MgCdSn2O6 (magnesium cadmium tin oxide) [No. 146] by DFT (r2SCAN) => calculated minimum vertical band gap 2.279 eV
Hf6CN5 [No. 164], -1% uniaxial strain along [1-100] by DFT (PBEsol) => density of states within about 0.4 eV of the Fermi energy 0.269 states/eV per atom, elastic strain energy 1.411 meV atom⁻¹, applied uniaxial stress (σ > 0 for tension) -3.976 GPa
EuGeN2 [P3m1] by r2SCAN+rVV10 (remark: doubtful: it includes the strain energy of another functional's geometry) => heat of formation -0.5 eV/atom
Ru2PtCuAl2 intermetallic [No. 99] by DFT (PBE) (remark: not the ground state) => heat of formation -0.3 eV/atom
YAlN2 (yttrium aluminum nitride) [No. 166] by PET-MAD-S 1.6 (machine-learned potential) => G_VRH 106.2 GPa, isotropic Young's modulus in the Voigt–Reuss–Hill (VRH) scheme 267.9 GPa, elastic constant C11 342.3 GPa, elastic constant C12 124.2 GPa, elastic constant C13 80.87 GPa, elastic constant C33 426.7 GPa
2H-carborundum [No. 186], -0.75% uniaxial strain along [11-20] by GLLB-SC => calculated electronic band gap 3.7 eV; vs lab value: unstrained SiC (2H, P63mc): band gap = 3.2 eV
LaBiAl2O6 [I-42m], -1.5% uniaxial strain along [001] by DFT (r2SCAN) => mean transverse strain ε_trans 0.482 %
Ge5Si3 [Cm], -1.5% biaxial strain in the (001) plane by PET-OMAD-S (machine-learned potential) => elastic strain energy 4.757 meV atom⁻¹, mean biaxial stress (tension positive) -2.384 GPa
Co3NiSi8 (cobalt nickel silicide) [No. 139] by DFT (PBEsol) => density of states within about 0.4 eV of the Fermi energy 0.262 states/eV per atom
rock-salt NbC [Fm-3m] by DFT (PBE) => volume 11 Å³ per atom; vs lab value: volume = 11.16 Å³/atom (diffraction)
BiO2 (dibismuth tetroxide) [No. 136], started as Imma by DFT (r2SCAN) => density of states within about 0.4 eV of the Fermi energy 0.340 states/eV per atom, relative energy (fluorite-type polymorph taken as zero) -90.04 meV atom⁻¹
zincblende zinc telluride, +3.6% biaxial strain in the (001) plane, other dimensions held by DFT (r2SCAN) => hole eff. mass (directional harmonic avg.) 0.213 m_e, elastic strain energy 23.11 meV atom⁻¹, mean biaxial stress (tension positive) 3.380 GPa; vs lab value: unstrained ZnTe (zincblende, F-43m): hole mass = 0.68 m_e (300 K)
TaNbRu2 intermetallic [No. 123] by DFT (PBEsol) => density of states within about 0.2 eV of the Fermi energy 0.877 states/eV per atom
GaAlN2 (gallium aluminum nitride) [No. 156], +1% uniaxial strain along [0001] by DFT (PBEsol) => lowest optical-branch frequency at the BZ center (negative for an imaginary mode) 115.4 cm^-1, mean electronic dielectric constant ε∞ 5.160, n_avg (long-wavelength limit, mean over directions) 2.272, extraordinary minus ordinary refractive index 0.047; vs lab value: Al0.5Ga0.5N (alloy, P63mc): electronic permittivity = 4.4 (film, in the basal plane, infrared ellipsometry)
InAuSb2 (indium gold antimonide) [No. 160] by DFT (PBE) => volume 34 Å³ per atom
WMoS4 (tungsten molybdenum sulfide) [No. 187], -2% biaxial strain in the (0001) plane by hybrid DFT (HSE06) => calculated electronic band gap 1.4 eV; vs lab value: unstrained WMoS4 (alloy, P63/mmc): band gap = 1.4 eV (photoluminescence at ambient conditions)